Simulation summary

TlHg3Cl7 [C2/m] / HSE / calculated lowest direct bandgap: 3.82 eV / calculated SOC-corrected band gap: 3.20 eV / calculated minimum direct band gap with spin-orbit coupling: 3.78 eV
Cu2SiS3 [Imm2] / HSE / calculated lowest direct bandgap: 1.17 eV / calculated SOC-corrected band gap: 1.15 eV; vs measured: Cu2SiS3 (Cc): band gap 2.56 eV (powder); Cu2SiS3 (phase not stated): band gap 2.56 eV
Sr3Sc2O5Te [P4/mmm] / HSE / calculated lowest direct bandgap: 3.37 eV / calculated SOC-corrected band gap: 3.09 eV / calculated minimum direct band gap with spin-orbit coupling: 3.09 eV
3R-WS2 [R3m] / GW (G0W0 from r2SCAN) / calculated lowest direct bandgap: 2.32 eV / quasiparticle weight at the valence band maximum: 0.77 / quasiparticle renormalization factor Z at the CBM: 0.78 / calculated SOC-corrected band gap: 1.44 eV / calculated minimum direct band gap with spin-orbit coupling: 2.06 eV; vs measured: smallest direct gap 2.06 eV (3R, 77 K, A exciton transition energy, exciton binding not added), optical gap 2.07 eV (3R)